Experiment gives InAs (wurtzite, P63mc) a band gap of 0.48 eV (nanostructure, 10 K, polarized photocurrent spectroscopy).
Task: estimate the HSE result for wurtzite indium(III) arsenide in P6_3mc, hexagonal ((0001) in-plane biaxial strain of -4.5%, no out-of-plane cell relaxation).
Answer: calculated smallest valence-to-conduction band gap at the same k-point 0.266 eV